VSi (space group F-43m) / PBE / average volume per atom: 21.1 A^3/atom
CsCl-type YMg / PET-OMAD-S (machine-learned potential) / average volume per atom: 26.5 A^3/atom [experimental value: volume = 27.65 Å³/atom (diffraction)]
ordered Cd<sub>0.5</sub>Zn<sub>0.5</sub>S<sub>0.5</sub>Se<sub>0.5</sub> (space group Pmm2) / Stillinger-Weber (force field) / average volume per atom: 23.7 A^3/atom
MgZn<sub>2</sub>Te<sub>3</sub> (space group Cm) / r2SCAN / average volume per atom: 30.3 A^3/atom
orthorhombic perovskite BTO / PBE / average volume per atom: 13.6 A^3/atom [experimental value: volume = 12.87 Å³/atom (diffraction)]
Hf<sub>3</sub>SnO<sub>8</sub> (space group Cmmm) / PBE / average volume per atom: 11.0 A^3/atom
ordered Zr<sub>0.5</sub>Ti<sub>0.5</sub>Si (space group Pmn2<sub>1</sub>), (001)-plane biaxial strain: +2.4% / PET-OMat-S (machine-learned potential) / average volume per atom: 17.0 A^3/atom
rosiaite (lead metaantimonate), (11-20)-plane biaxial strain: +1% / PET-MAD-S 1.6 (machine-learned potential) / average volume per atom: 15.0 A^3/atom [experimental value: unstrained PbSb2O6 (P-31m): volume = 14.54 Å³/atom (diffraction)]
ε-Cu<sub>3</sub>Sn (space group Pmmn) / r2SCAN / average volume per atom: 14.1 A^3/atom [experimental value: volume = 14.05 Å³/atom (diffraction)]
shcherbinaite (vanadium(V) oxide) / r2SCAN / average volume per atom: 12.5 A^3/atom [experimental value: volume = 12.91 Å³/atom (diffraction)]
CaCo<sub>2</sub>HfO<sub>6</sub> (space group R32) / PBEsol / average volume per atom: 9.5 A^3/atom
BAlAsSb (space group Pmm2) / PBE / average volume per atom: 21.2 A^3/atom
FePtNi (space group P3m1), (0001)-plane biaxial strain: -1% / EAM (force field) / average volume per atom: 12.0 A^3/atom
Ga<sub>5</sub>AlN<sub>6</sub> (space group Cm), -1.2% [010] uniaxial strain / GFN1-xTB (tight binding) / average volume per atom: 12.8 A^3/atom
ordered Cd<sub>0.2</sub>Zn<sub>0.8</sub>Te (space group I-4m2) / PBE+D4 / average volume per atom: 29.9 A^3/atom
Sb<sub>2</sub>Se<sub>2</sub>Te (space group R3m) / PET-MAD-S 1.6+D3(BJ) (machine-learned potential) / average volume per atom: 28.9 A^3/atom [experimental value: volume = 28.79 Å³/atom (diffraction)]
PtCoGeSi (space group Pm), -1.5% biaxial strain in the (100) plane / PBEsol / average volume per atom: 13.5 A^3/atom
ScAl3N4 (space group P3m1) / PBE / average volume per atom: 11.6 A^3/atom
Hf2RuNi (space group P4/mmm), +2% biaxial strain in the (001) plane / PBEsol / average volume per atom: 16.3 A^3/atom
HfZrVS<sub>6</sub> (space group P3m1) / PBEsol / average volume per atom: 19.2 A^3/atom
InAlO3 (space group R3m) / TPSS / average volume per atom: 10.4 A^3/atom
Cu<sub>3</sub>TeS<sub>3</sub>Cl (space group R3m) / SevenNet-0 (machine-learned potential) / average volume per atom: 20.5 A^3/atom [experimental value: volume = 20.25 Å³/atom (diffraction)]
Hf<sub>2</sub>Ta<sub>5</sub>C<sub>7</sub> (space group I4/mmm), +3% [110] uniaxial strain / PBE / average volume per atom: 11.8 A^3/atom
BaCo<sub>2</sub>AsPO<sub>8</sub> (space group R3), (0001)-plane biaxial strain: -2% / PET-OMat-S (machine-learned potential) / average volume per atom: 13.0 A^3/atom
Pb5Ge11 (space group P3m1), +1% biaxial strain in the (0001) plane / PBEsol / average volume per atom: 28.4 A^3/atom
hexagonal-diamond germanium (space group P6<sub>3</sub>/mmc), (0001)-plane biaxial strain: -3% / r2SCAN / average volume per atom: 21.7 A^3/atom [experimental value: unstrained Ge (Fd-3m): volume = 22.64 Å³/atom (298 K, diffraction)]
Ti2HfMoC4 (space group C2/m) / PBEsol / average volume per atom: 10.5 A^3/atom
Hf<sub>2</sub>TiGeO<sub>8</sub> (space group Cm) / SevenNet-0 (machine-learned potential) / average volume per atom: 13.3 A^3/atom
ordered SnSi<sub>1.5</sub>Ge<sub>0.5</sub>C<sub>2</sub> (space group Cm), (001)-plane biaxial strain: +1% / r2SCAN / average volume per atom: 14.8 A^3/atom
YTiO<sub>2</sub>S (space group P4/mmm) / PBE / average volume per atom: 14.7 A^3/atom
ordered LuIn<sub>0.5</sub>Ga<sub>0.5</sub>Se<sub>3</sub> (space group P-6m2) / PET-OMAD-S+D3(BJ) (machine-learned potential) / average volume per atom: 25.4 A^3/atom
RuNiSi<sub>4</sub> (space group R-3m), at a pressure of 2.5 GPa / PBEsol / average volume per atom: 13.8 A^3/atom